Calculated properties

FeCo₂Ge (#123) was studied in TM (remark: doubtful: it includes the strain energy of another functional's geometry), where its formation energy equals -0.25 eV per atom. In the lab, FeCo2Ge (Fm-3m) shows a formation enthalpy of -0.1202 eV/atom (powder, 298 K, high-temperature direct synthesis calorimetry). Si₇Ge₂Sn₅ (#160) (external pressure of 2 GPa) was studied in GGA-PBEsol, where its volume equals 24.6 Å³ per atom. Cd₃SnSi₂O₈ (#12) was studied in PBEsol+U (remark: doubtful), where its hole mass (harmonic mean over directions) equals 5.567 m_e. NpF₃ (#194) was studied in SevenNet-0 (machine-learned potential) (remark: without LO-TO splitting), where its highest zone-center phonon frequency equals 380 cm⁻¹.